Calculated properties

defect chalcopyrite cadmium thiogallate / DFT (LDA) / atomic volume: 21.5 Å³/atom; vs lab value: volume 22.37 Å³/atom (diffraction)